DFT results

| Compound | Space group | lab value | Theory | Result |
|---|---|---|---|---|
| Cs2SrH4 | I4/mmm | - | r2SCAN+rVV10 | mass density 3.32 g/cc; energy of cohesion 2.28 eV atom⁻¹ |
| FeNiP4 | P21, #4 | - | r²SCAN | enthalpy of formation -0.41 eV atom⁻¹ |
| D022 VPt3 | I4/mmm, #139 | formation enthalpy -110 kJ/mol (direct synthesis calorimetry at 1473 K) | r²SCAN | enthalpy of formation -0.52 eV atom⁻¹ |
| HoGa2 | P6/mmm, #191 | - | r²SCAN | enthalpy of formation -0.75 eV atom⁻¹ |
| ThIrBeSi2 | I4mm | - | r2SCAN+rVV10 | enthalpy of formation -0.76 eV atom⁻¹ |
| SeI2Br | Imm2, #44 | - | r²SCAN | mass density 3.57 g/cc; decomposition energy ΔE_d (compound minus competing phases) 78 meV atom⁻¹; energy of cohesion 1.58 eV atom⁻¹; density of states at the Fermi level 0.16 per eV per atom |
| Zn2GeSiAs4 | I-4, #82 | - | DD-RSH-CAM with spin-orbit coupling | calculated excess of the smallest direct bandgap over the fundamental bandgap at the DD-RSH-CAM level 0.20 eV |
| SrBi2Te4 | R-3m, #166 | - | r2SCAN+rVV10 | min. optical phonon freq. (Γ point) 27 cm-1; wavenumber of the highest vibrational mode at the Brillouin zone center with TO–LO splitting 169 cm-1; average frequency ω_avg of the polar lattice vibrations 61 cm-1 |